Calculated properties

Compound  Space group  Case  Method  Remark  Result  experimental value
(010) LaAuIn surface  Pnma  film thickness 9.6 Å  r2SCAN  -  conduction band minimum below the vacuum level 3.50 eV  -
Pd₃AuBi₂Sb₆  R-3  phosphorus atom occupying a bismuth lattice site (P_Bi), 1 in every 8 substituted  r²SCAN+SOC  doubtful: it includes the strain energy of another functional's geometry  ΔE_sub 0.06 eV  -
Pb₂SnSeTe₂  P1  neutral selenium vacancy defect (Vac_Se) (next to 3 Pb and 3 Sn), supercell size: 24 atoms  r2SCAN  -  calculated widest gap in the density of states around EF 0.212 eV; calculated E_LUMO − E_HOMO 0.212 eV  -
LaCuNiGe₂  Cmme  aluminum atom occupying a germanium lattice site (Al_Ge) (5-fold site), 1 in every 12 substituted  r2SCAN  -  N(E) within ~0.4 eV of EF 0.431 states/eV per atom  -
(110) Ag₅Al₂ surface  I4/mmm  film thickness 4.3 Å  PET-MAD-S 1.6 (machine-learned potential)  -  γ_surf 1.00 J/m²  -
LaScO3  P21/m  neutral La vacancy, 30-atom cell, from the pure elements  r2SCAN  -  formation enthalpy 14.39 eV  -
InBi  P-6m2  (11-20) surface, 12.0 Å film  optPBE-vdW  -  N(E) within ~0.2 eV of EF 0.646 states/eV per atom  -
InAlP2  I-42d  (110) surface, 4.0 Å film  HSE06  -  mean nearest-neighbour distance 2.343 Å; geometric slab thickness excluding atomic radii 2.629 Å; minimum interatomic distance 2.287 Å  -
(110) CuInSn₂ surface  P4/mmm  film thickness 11.3 Å  PBEsol  -  γ_surf 0.46 J/m²  -
TiWRh₃Co₃  P-4m2  neutral rhodium on the titanium site (Rh_Ti), supercell size: 32 atoms  r²SCAN+rVV10  -  N(E) within ~0.4 eV of EF 0.929 states/eV per atom  -
Ca₃Mg₂Ga  C2/m  -  HSE06  -  N(E) within ~0.4 eV of EF 0.578 states/eV per atom  -
Zr₂VS₄Te₂  Cm  sheet, 1L  HSE06+D3(BJ)  -  calculated E_gap 0.00 eV  -
RbVN₂  Fd-3m  carbon atom occupying a nitrogen lattice site (C_N), 1 in every 16 substituted  HSE06  doubtful: the cell's symmetry or starting geometry may have kept it from a lower structure  ΔE_sub 3.56 eV  -
Pt₂S₃Se  -  antimony atom occupying a sulfur lattice site (Sb_S) (site 3 of 3) in a sheet, 1 in every 18 substituted  r2SCAN  -  ΔE_sub 1.29 eV  -
TiPdZn₂  F-43m  -  r²SCAN+SOC  -  N(E) within ~0.2 eV of EF 0.474 states/eV per atom; avg. Fermi velocity vF 3.303 10⁵ m/s  -
Sc₃GeS₂  P-3m1  -  r2SCAN  -  unit-cell parameter a 3.761 Å; cell length c 9.260 Å; density ρ 3.975 g/cm³; mean nearest-neighbour distance 2.648 Å; minimum interatomic distance 2.630 Å  -
(111) Mg₂Sc₆N surface  Fm-3m  film thickness 5.2 Å  HISS  -  vacuum work function 3.75 eV  -
RbGeF2Cl  P21/m  Te substituting for Cl, 1 in 6  PBEsol  -  ΔE_sub 2.74 eV  -
Zr₃SSe₃Te₂  P3m1  arsenic atom occupying a tellurium lattice site (As_Te) (site 1 of 2), 1 in every 8 substituted  MS-PBEl  -  N(E) within ~0.4 eV of EF 0.214 states/eV per atom  -
TiSn₃S₃Se₅  Pm  sheet, number of layers: 2  HSEsol+SOC  -  calculated E_gap 0.62 eV  -
Au₅In  R32  aluminum atom occupying an indium lattice site (Al_In), 1 in every 4 substituted  r2SCAN  doubtful  N(E) within ~0.4 eV of EF 0.310 states/eV per atom  -
(001) WPt₃Ni surface  C2/c  film thickness 8.8 Å  HSE06  doubtful: it includes the strain energy of another functional's geometry  γ_surf 2.20 J/m²  -
La5NS4  I4/mmm  -  PBEsol  -  ΔEf -2.03 eV per atom  -
HfWSi  Pnma  niobium atom occupying a hafnium lattice site (Nb_Hf), 1 in every 8 substituted  r2SCAN  -  unit-cell parameter a 6.885 Å; cell parameter along the b axis 3.492 Å; cell length c 8.138 Å; average bond length at the dopant site (9 nearest neighbors) 2.855 Å; ΔV_atom/V_atom -0.700 %  -
FePt2Ni  P4/mmm  W substituting for Ni, 1 in 8  SOGGA  -  N(E) within ~0.4 eV of EF 0.977 states/eV per atom; DOS spin polarization near EF -53.99 %; net spin magnetic moment per cell 34.61 μB; maximum local spin moment 3.139 μB  -
L10 NiPt  P4/mmm  Nb substituting for Ni, 1 in 16  PET-OMat-S (machine-learned potential)  -  ΔE_sub -1.83 eV  -
Mg₆NiO₈  Fm-3m  neutral nickel on the magnesium site (Ni_Mg), supercell size: 30 atoms  MS0  -  calculated widest gap in the density of states around EF 1.222 eV; calculated E_LUMO − E_HOMO 1.139 eV  -
TlFeF₆  R-3  neutral lithium in an interstitial position (Liᵢ), supercell size: 32 atoms  TASK  -  net spin magnetic moment per cell 19 μB; maximum local spin moment 4.301 μB  -
Y₃PSe₂  -  (10-10) film, roughly 14 Å in thickness, corresponding to a {211} face of the cubic parent  HISS  -  vacuum work function 3.44 eV  -
ZnAlPS  -  (11-20) film, ~13 Å thick, indexed on the ordered crystal's axes, outermost P replaced by Sb  HSE06  -  calculated E_gap 2.25 eV  -
orthorhombic BiMnO₃  -  -  BEEF-vdW  -  calculated E_gap 0.00 eV  BiMnO3 (monoclinic distorted perovskite, C2/c): band gap = 0.9 eV (powder, soft X-ray emission and absorption)
Ca2ZnGa3Al4  P-4m2  Sn substituting for Ga (4-fold site), 1 in 12  PBEsol  -  ΔE_sub 0.47 eV  -